## ScInAl2N4 (C2/m), +2% biaxial strain in the (001) plane
DFT (PBEsol) results
computed smallest direct gap: 1.980 eV

## wurtzite GaP
PET-OMAD-S (machine-learned potential) results
volume per atom: 20.1 Å³/atom
experiment: GaP (F-43m): volume 20.24 Å³/atom (diffraction)